Relaxed structures from a DFT study of Mg on Sb's site in Sb2Se3 (Pnma)

They can include metastable forms and reference structures, such as a clean host or a free molecule. Learned potentials proposed many of the starting structures, and made any amorphous part.

A periodic cell (MgSb23Se36, charge -1), relaxed in DD-RSH-CAM:
60
Lattice="0 0 -11.609 0 -11.9659 0 -12.0115 0 0" pbc="T T T"
Sb -4.277 -8.937 -11.169
Sb -4.297 -4.947 -11.182
Sb -4.273 -0.964 -11.169
Se -10.508 -8.927 -11
Se -10.476 -5.059 -11.021
Se -10.469 -1.188 -11.042
Se -6.641 -8.959 -10.108
Se -6.632 -4.973 -10.088
Se -6.644 -0.986 -10.119
Mg -11.528 -11.092 -9.8
Sb -11.641 -7.016 -9.68
Sb -11.646 -3.042 -9.697
Se -3.545 -10.946 -9.368
Se -3.493 -6.964 -9.375
Se -3.499 -2.959 -9.377
Se -9.513 -10.934 -8.101
Se -9.542 -3.068 -8.055
Se -9.548 -6.974 -8.025
Sb -5.67 -10.918 -7.756
Sb -5.618 -6.927 -7.787
Sb -5.624 -2.945 -7.781
Se -0.625 -0.895 -7.473
Se -0.652 -8.997 -7.282
Se -0.686 -4.993 -7.189
Se -4.478 -8.932 -6.429
Se -4.47 -4.929 -6.436
Sb -10.29 -0.938 -6.418
Se -4.493 -0.939 -6.424
Sb -10.268 -9.065 -6.308
Sb -10.309 -5.018 -6.209
Sb -1.697 -7.029 -5.388
Sb -1.723 -10.965 -5.313
Sb -1.734 -2.991 -5.326
Se -7.536 -7.007 -5.172
Se -7.538 -3.008 -5.168
Se -7.523 -10.994 -5.138
Se -11.344 -11.002 -4.349
Se -11.387 -7.016 -4.268
Se -11.389 -2.952 -4.297
Sb -6.373 -8.986 -3.81
Sb -6.413 -5.006 -3.801
Sb -6.363 -1.029 -3.816
Se -2.528 -4.951 -3.599
Se -2.467 -9.035 -3.525
Se -2.494 -0.955 -3.498
Se -8.51 -8.969 -2.23
Se -8.542 -4.984 -2.233
Se -8.502 -0.995 -2.23
Sb -0.36 -4.964 -2.075
Sb -0.321 -8.972 -1.865
Sb -0.335 -1.005 -1.915
Se -5.397 -10.95 -1.485
Se -5.4 -6.955 -1.483
Se -5.392 -2.993 -1.486
Se -1.553 -6.945 -0.68
Se -1.542 -2.994 -0.648
Sb -7.748 -10.974 -0.418
Se -1.396 -10.982 -0.38
Sb -7.778 -6.996 -0.428
Sb -7.766 -2.966 -0.421
